DFT results

DFT (PBEsol) run on RuSi (Fm-3m) (remark: doubtful: it includes the strain energy of another functional's geometry) finished: total-energy difference E − E_P213 = 687.8 meV atom⁻¹
DFT (PBEsol) run on Ti4CN3 (Cmmm) finished: longest C–neighbour distance in the first coordination sphere = 2.107 Å
GLLB-SC run on Ga3AsP2O12 (C2), +0.8% biaxial strain in the (100) plane finished: theoretical Eg (direct) = 7.091 eV
HSE06@PBE run on MoWSe4 (P-3m1), +2.4% uniaxial strain along [11-20], other dimensions held finished: theoretical electronic band gap = 1.19 eV [measured: Mo0.5W0.5Se2 (monolayer, P63/mmc): optical gap 1.57 eV (monolayer, 300 K, photoluminescence)]